HISS run on potassium gold cobalt oxide K₂AuCoO₄ in Amm2 finished: computed E_g = 4.40 eV
hybrid DFT (HSE06) run on tantalum tungsten germanide Ta₂WGe₆ in C222 finished: computed E_g = 0.00 eV
hybrid DFT (HSE06) run on lanthanum cobalt palladium phosphide LaCoPdP₂, (110) surface slab, ~8 Å thick ({100} of the parent tetragonal lattice), outermost Co replaced by Fe finished: computed E_g = 0.00 eV
N12 run on Sr₂ZnPBi in P2₁/m, (010) facet, 8.9 Å thick layer finished: computed E_g = 0.73 eV
r2SCAN+SOC run on intermetallic MgZrPtAg in F4̄3m, (110) facet, 7.0 Å thick layer finished: computed E_g = 0.00 eV
PBEsol+D3(BJ) run on In₂SeS in P6₃mc, two-dimensional (2D) nanosheet, layer count 1 finished: computed E_g = 1.63 eV
DFT (r2SCAN) run on gold bismuth telluride AuBi₂Te in R3̄m, (112̄0) facet, 4.2 Å thick layer finished: computed E_g = 0.00 eV
mBEEF run on AlIn₂N₂P in Imm2, (010) facet, 10.0 Å thick layer finished: computed E_g = 0.00 eV
hybrid DFT (HSE06) run on intermetallic Sr₆Pt₂Pd in P3̄1m finished: computed E_g = 0.00 eV
hybrid DFT (HSE06) run on yttrium carbide Y₃C₂ in P3̄m1, (112̄0) facet, 3.6 Å thick layer finished: computed E_g = 0.00 eV
PBEsol+DMFT run on MnGe2 in I4/mcm, (100) surface, 11.7 Å film finished: computed E_g = 0.00 eV
hybrid DFT (HSE06) run on Cd₂Mg₂S₃Se in P4/mmm (remark: doubtful) finished: computed E_g = 0.89 eV
HISS run on intermetallic Ni₇Zn₃ in C2/m, (010) facet, 5.4 Å thick layer finished: computed E_g = 0.00 eV
HSEsol run on GaIn₂PSb₂ in P3m1, (112̄0) facet, 6.5 Å thick layer finished: computed E_g = 0.78 eV
HSE12 run on intermetallic La₂PtAl in R3m finished: computed E_g = 0.00 eV
r2SCAN+D3(BJ) run on Pt₂SSe₃ in Cm, two-dimensional (2D) nanosheet, layer count 1 finished: computed E_g = 1.57 eV
r2SCAN+SOC run on intermetallic Sc₄Au₂CuGa in R3̄m finished: computed E_g = 0.00 eV
M05 run on MgNa₄SiGeSe₆ in P1 finished: computed E_g = 4.25 eV
hybrid DFT (HSE06) run on Fe₄Nb₂Zr₂As₃P in Pm finished: computed E_g = 0.00 eV
DFT (PBEsol) run on MgY3N in R-3c, (10-10) surface, 5.9 Å film finished: computed E_g = 0.00 eV
hybrid DFT (HSE06) run on InBi₂SbTe₆ in Imm2, (010) facet, 9.5 Å thick layer finished: computed E_g = 0.00 eV
hybrid DFT (HSE06) run on ZnBeMg₄S₄Se₂ in Amm2 finished: computed E_g = 2.22 eV
HSEsol run on LaHBr₂ in P6₃/mmc, two-dimensional (2D) nanosheet, 3 ML finished: computed E_g = 4.93 eV
PBE0 run on Sn₂SiS₄ in Cm (remark: doubtful: the cells may differ in a second way, such as a distortion that only some of them made, so their differences needn't come from the stated change) finished: computed E_g = 3.09 eV; vs measured: Sn2SiS4 (monoclinic, P21/c): band gap 2.0 eV
rMS-RPBEl run on intermetallic Ti₄MnBi₂ in I4/mcm finished: computed E_g = 0.00 eV; vs measured: band gap 0 eV (a metal, no gap)
B3LYP run on LuY₃S₄Te₂ in C2 finished: computed E_g = 2.98 eV
DFT (LDA) run on AlGa3P2As2 in P-1 finished: computed E_g = 0.38 eV
DFT (PBEsol) run on iron rhodium silicide FeRh₄Si₂ in R3̄m, (101̄1) facet, 3.5 Å thick layer finished: computed E_g = 0.00 eV
r2SCAN+rVV10 run on InGa3Al2N6 in P31m, (10-10) surface, 4.8 Å film finished: computed E_g = 1.73 eV
rMS-RPBEl run on YAlSi in P-62m finished: computed E_g = 0.00 eV
DFT (PBEsol) run on intermetallic GaSn₂Bi in I4̄2d finished: computed E_g = 0.00 eV
vdW-DF2 run on Sr4RhPt in C2/c, (001) surface, 8.3 Å film finished: computed E_g = 0.00 eV